Computed values

## In3BAs4 (R3m)
PBEsol results
density of states N(E) averaged over approximately E_F ± 0.2 eV: 0.059 states/eV per atom

## In3AlAs4 (Cc)
PET-OMat-S (machine-learned potential) results
total energy minus that of the Cm configuration in which 42% of pairs are unlike: 0.029 meV/atom

## ordered Zn0.5Hg0.5Te (R3m), +1% biaxial strain in the (0001) plane
LDA results
wavenumber of the lowest-lying optical phonon at the Brillouin zone centre (negative if imaginary): 28.43 cm⁻¹

## PdTeSe (P3m1), +1% biaxial strain in the (11-20) plane
rev-vdW-DF2 results
atomic volume: 23.1 Å^3/atom

## WMoTeSe3 (P1), +2% uniaxial strain along [001]
rVV10 results
remark: doubtful: it relaxed to a cell whose proportions differ from the given one's by over 8%
electron effective mass m*: 0.68 m0

## CoFeB2 (I-4m2)
MACE-MPA-0 (machine-learned potential) results
remark: without LO-TO splitting
ω_max(Γ): 739 cm⁻¹

## cubic CsPbCl3 (Pm-3m), -1.6% biaxial strain in the (111) plane
PBEsol results
strain energy per atom: 1.376 meV/atom
average in-plane stress (tensile positive): -0.360 GPa

## ordered ScGa0.5Al0.5O3 (P-6m2)
PBEsol results
Debye temperature Θ_D from the average sound velocity: 700.8 K

## VGaRb4F12 (P-3m1), -1.5% uniaxial strain along [0001]
r2SCAN+D3(BJ) results
atomic volume: 15.8 Å^3/atom

## NbWO4 (Cmmm), -1.5% uniaxial strain along [010]
LDA results
atomic volume: 11.2 Å^3/atom

## CdCl2, nanosheet, +1% uniaxial strain in its plane, at right angles to a shortest lattice vector
PBEsol results
remark: without LO-TO splitting
ω_max(Γ): 232 cm⁻¹

## Si (P63/mmc)
PBE results
atomic volume: 14.5 Å^3/atom
experimental value: Si (Fd-3m): volume = 20.02 Å³/atom (300 K, diffraction)

## Pb2TiRuO6 (Pmm2)
PBE results
magnetic moment per atom: 0.09 Bohr magnetons per atom

## MnCdS2 (Cm), +2.4% uniaxial strain along [100], other dimensions held
PBE results
magnetic moment per atom: 0.00 Bohr magnetons per atom

## Al2PAs (P3m1)
PBE0 results
calculated direct band gap: 3.409 eV

## MgHgSe2 (P3m1), -2.25% uniaxial strain along [1-100]
SevenNet-l3i5 (machine-learned potential) results
remark: without LO-TO splitting
ω_max(Γ): 254 cm⁻¹